Gd2Zn17 (R-3m): calculated and measured properties

### Volume
| source | value | notes |
|---|---|---|
| r2SCAN | 15.56 Å³/atom | calculated |
| SevenNet-0 (machine-learned potential) | 16.27 Å³/atom | calculated |
| PBE | 16.27 Å³/atom | calculated |
| measured | 16.19 Å³/atom | diffraction |
| measured | 16.19 Å³/atom | diffraction |

### Lattice constant c
| source | value | notes |
|---|---|---|
| PBE | 13.19 Å | calculated |
| measured | 13.169 Å | diffraction |

### Lattice constant a
| source | value | notes |
|---|---|---|
| PBE | 9.012 Å | calculated |
| measured | 8.996 Å | diffraction |
| measured | 8.994 Å | diffraction |